DFT results

We ran DFT-PBE on mercury-site silver (AgHg) in HgSr (No. 221) (1-in-16 replacement) and found that its substitutional energy is 0.56 eV. When 2H-MnBaO<sub>3</sub> (No. 194) is calculated with DFT-PBEsol (remark: not the ground state), the length of lattice vector a is 5.671 Å, the c-axis lattice parameter is 4.852 Å, the density is 5.904 g cm⁻³, the average nearest-neighbor distance is 2.089 Å and the average distance d<sub>avg</sub> from Ba to the 12 nearest atoms is 2.934 Å. In experiments on MnBaO3 (P63/mmc), a = 5.699, c = 4.814 Å (diffraction). In experiments on MnBaO3 (β, hexagonal, P63/mmc), the density is 6.07 g/cm³ (pycnometry). We ran PET-MAD-S 1.6 (machine-learned potential) on In4Ga2PNAs4 (C222) and found that its formation energy per atom is -0.29 eV per atom. We ran DFT (LDA) on a (001)-oriented film of YSb (approximately 9 Å thick) and found that its density of electronic states g(E) within roughly 0.2 eV on either side of the Fermi level is 0.138 states/eV per atom. When SiO<sub>2</sub>(010) surface (No. 33) (slab thickness = 14.1 Å) is calculated with DFT-PBEsol, the ionization potential (IP) is 8.03 eV. In experiments on SiO2 (amorphous), the ionisation energy is 9.4 eV. We ran MACE-MPA-0 (machine-learned potential) on Pb<sub>3</sub>SnPt<sub>4</sub>Ti<sub>4</sub> (No. 215) and found that its shear sound speed (polycrystalline) is 1.827 km/s and its Debye temperature (elastic) is 221.9 K. We ran DFT-PBEsol on a neutral molybdenum antisite on the tungsten site (MoW) in ordered W<sub>0.25</sub>Mo<sub>0.75</sub> (No. 123) (cell size N<sub>atoms</sub> = 32) and found that its density of electronic states g(E) within roughly 0.4 eV on either side of the Fermi level is 0.604 states/eV per atom. We ran DFT-PBEsol on AlInCu<sub>2</sub>O<sub>4</sub> (No. 166) and found that its mean atomic volume is 11.7 A^3/atom. When hexagonal MoP(11-20) surface (slab thickness = 8.1 Å) is calculated with DFT-PBEsol, the density of electronic states g(E) within roughly 0.2 eV on either side of the Fermi level is 0.906 states/eV per atom. We ran revPBE on AlCu(110) surface (No. 123) (slab thickness = 6.2 Å) (remark: doubtful: it includes the strain energy of another functional's geometry) and found that its specific surface energy is 1.04 J m-2. We ran DFT (LDA) on rhenium-site tungsten (WRe) in ReThB<sub>4</sub> (No. 65) (1-in-4 replacement) (remark: doubtful: it includes the strain energy of another functional's geometry) and found that its substitutional energy is 0.15 eV. We ran PBE+D3(BJ) on an isolated sheet of MoTaSe<sub>4</sub> (No. 8) (layer count 1) and found that its work function is 5.37 eV. When a (001)-oriented film of NiSi (approximately 11 Å thick, with Pd on the outermost Ni sites) is calculated with DFT-PBE, the average nearest-neighbor distance is 2.362 Å, the geometric thickness (center to center of the outermost atoms) is 10.11 Å and the substituent–host nearest-neighbor distance in the film is 2.358 Å. When HgCd<sub>2</sub>STe<sub>2</sub>(010) surface (No. 44) (slab thickness = 4.5 Å) is calculated with DFT (LDA) (remark: doubtful: it includes the strain energy of another functional's geometry), the specific surface energy is 0.30 J m-2. When tetragonal WSi<sub>2</sub>(001) surface (No. 139) (slab thickness = 11.7 Å) is calculated with DFT-PBEsol, the average nearest-neighbor distance is 2.556 Å, the slab thickness between the outermost nuclei is 10.27 Å and the shortest interatomic contact is 2.526 Å. We ran DFT-PBEsol on sodium-site strontium (SrNa) in Na<sub>6</sub>S<sub>2</sub>O<sub>8</sub>FCl (No. 225) (1-in-12 replacement) (remark: doubtful) and found that its total spin magnetic moment of the cell is 0.222 Bohr magnetons and its maximum local spin moment is 0.003 Bohr magnetons. When ordered Si<sub>0.5</sub>Sn<sub>0.5</sub>(001) surface (No. 51) (18.1 Å layer with hydrogen surface passivation) is calculated with hybrid DFT (HSE06), the calculated minimum direct band gap is 0.616 eV. We ran PET-OMAD-S (machine-learned potential) on SnPb<sub>4</sub>SeTe<sub>4</sub> (No. 160) and found that its C<sub>44</sub> is 40.48 GPa. When ZnSnSSe (No. 160) is calculated with MS2, the electron effective mass is 0.42 m₀. When Hf<sub>4</sub>PbSrBa<sub>2</sub>O<sub>12</sub> (No. 139) is calculated with DFT-PBE, the excess enthalpy over a mechanical mixture of P4/mmm BaSrHf<sub>2</sub>O<sub>6</sub> and P4/mmm BaPbHf<sub>2</sub>O<sub>6</sub> is -0.300 meV per atom. We ran PET-OMat-S (machine-learned potential) on Li2AuP (P63/mmc) and found that its C<sub>44</sub> is 21.08 GPa. When ordered W<sub>0.75</sub>Mo<sub>0.25</sub>N (No. 31) is calculated with DFT (r2SCAN), the calculated E<sub>g</sub> is 0.00 eV. When nitrogen-site oxygen (ON) (site 1 of 2) in NbZr<sub>2</sub>CN<sub>2</sub> (No. 44) (25% O-doped) is calculated with PBEsol+SOC, the density of electronic states g(E) within roughly 0.4 eV on either side of the Fermi level is 0.395 states/eV per atom. When a (100)-oriented film of MnP (approximately 8 Å thick) is calculated with DFT (LDA), the total magnetic moment per atom is 0.93 μ_B/atom.